First-principles data

* KLi2As in Pmmn: r2SCAN volume 23 Å³ per atom
* Fe2TeO5 in P2_1: r2SCAN+rVV10 volume 12 Å³ per atom
* Fe3(AsO4)2(OH)2 in P-1: r2SCAN+U volume 11 Å³ per atom
* MnRu3P2 in Pmn21: LDA volume 12 Å³ per atom
* ZrFe2Ir5 in I4/mmm: r2SCAN volume 14 Å³ per atom
* KCr2F6 in Cm: PBE+U volume 15 Å³ per atom
* BaAgP7 in P2_1: r2SCAN volume 26 Å³ per atom
* CaSiF6 in R-3: HSE06 volume 15 Å³ per atom
* Rb5S2Cl in P2_12_12_1: r2SCAN+rVV10 volume 35 Å³ per atom
* VIr2Be in Fm-3m: r2SCAN volume 13 Å³ per atom
* Ni7O8 in P-3m1: r2SCAN+U volume 9 Å³ per atom
* TlCuMn2Te3 in Amm2: r2SCAN+rVV10 volume 27 Å³ per atom
* RbAuBr3 in C2/m: r2SCAN+rVV10 volume 33 Å³ per atom [measured: volume = 33.93 Å³/atom (diffraction)]
* Li4YF7 in F-43m: PBE volume 14 Å³ per atom
* Na3TeO3F3 in R3: r2SCAN+rVV10 volume 13 Å³ per atom
* LiVTc2O6 in P1: r2SCAN+U volume 10 Å³ per atom
* Na2CdSe2 in P21/m: r2SCAN+rVV10 volume 25 Å³ per atom
* LiCaN in Pnma: r2SCAN+rVV10 volume 12 Å³ per atom
* BeF2 in I4/mcm: HSE06 volume 14 Å³ per atom [measured: BeF2 (P6222): volume = 12.43 Å³/atom (diffraction)]
* CsTi2AsTe2 in P4/mmm: r2SCAN volume 31 Å³ per atom
* vacancy-ordered double perovskite Cs2ZrI6: r2SCAN+rVV10 volume 44 Å³ per atom
* NaVO3 in Pnma: r2SCAN volume 15 Å³ per atom [measured: volume = 13.85 Å³/atom (diffraction)]
* Cu2GaSe2I in I-4m2: r2SCAN+rVV10 volume 23 Å³ per atom
* La5Lu3Hf8O28 in R32: r2SCANh volume 14 Å³ per atom